1. Ga2Al2As2PSb in P2: DFT-LDA volume 23.0 Å³ per atom
2. CoPt2Cu in C2/m: GGA-PBEsol magnetic moment 0.56 μB per atom
3. 3R graphite (C), under an applied pressure of 3 GPa: GFN1-xTB (tight binding) volume 7.9 Å³ per atom; vs expt.: C (R-3m) at ambient pressure: volume = 8.74 Å³/atom (diffraction)
4. ZrS3 in P2_1/m, +2.25% uniaxial deformation along [100], cell otherwise fixed: HSE06+D3(BJ) theoretical band gap 1.95 eV; vs expt.: unstrained ZrS3 (monoclinic, P21/m): optical gap = 2.17 eV (single crystal, optical transmission)